Simulation summary

L12 CrCo3 (Pm-3m)
functional: SevenNet-l3i5 (machine-learned potential)
remark: without LO-TO splitting
highest optical phonon frequency at Γ: 294 1/cm

Mg6Pd2Cu (P-3m1, No. 164)
functional: hybrid DFT (HSE06)
calculated band gap E_g: 0.00 eV

GeSi5 (I-4m2, No. 119), uniaxial strain ε = -3% along [110]
functional: PET-OMat-S (machine-learned potential)
energy difference ΔE with respect to the unstrained lattice: 6.485 meV/atom
uniaxial stress (tension positive): -3.261 GPa

ordered Mg0.2Hg0.8S0.2Se0.2Te0.6 (Cm, No. 8)
functional: HISS
calculated band gap E_g: 0.56 eV

Mn2Rh2BiSb (P-4m2, No. 115)
functional: hybrid DFT (HSE06)
V/N: 19.9 Å³/atom

Mg3BN3 (P4/mmm, No. 123), uniaxial strain ε = -2.4% along [110]
functional: DFT (r2SCAN)
lowest zone-center optical phonon frequency (negative if imaginary): 146.2 1/cm
average κ_L at room temperature: 17.25 W/m·K
lattice contribution to the thermal conductivity normal to the c axis at room temperature: 19.45 W/m·K
κ_L,c(300 K): 12.87 W/m·K
Tr(κ_L)/3 at room temperature with zero isotopic mass variance: 17.74 W/m·K

ZrCdCu (P-6m2, No. 187)
functional: AM05+SOC
formation energy from the elements: -0.08 eV/atom

4H-SnS2 (P63mc)
functional: PET-OMat-S+D3(BJ) (machine-learned potential)
average κ_L at room temperature: 9.175 W/m·K
lattice contribution to the thermal conductivity normal to the c axis at room temperature: 13.13 W/m·K
κ_L,c(300 K): 1.270 W/m·K
Tr(κ_L)/3 at room temperature with zero isotopic mass variance: 9.389 W/m·K
experiment: SnS2 (P-3m1): thermal conductivity = 3.45 W/(m K) (nanostructure, 16 nm, in the basal plane, 295 K, microfabricated thermoelectric measurement platform)

MnPtF6 (R-3), +3% uniaxial strain along [11-20], other dimensions held
functional: DFT (PBEsol)
net magnetization: 0.00 μB/atom

Cu3AuSn4Sb4 (P-43m, No. 215)
functional: SevenNet-0 (machine-learned potential)
V/N: 24.3 Å³/atom

ZnGe3O4 (Pmm2, No. 25)
functional: r²SCAN+rVV10
V/N: 14.4 Å³/atom

In3BN3P (P3m1, No. 156), +2% biaxial (11-20) strain at constant perpendicular cell length
functional: N12
lowest zone-center optical phonon frequency (negative if imaginary): 62.52 1/cm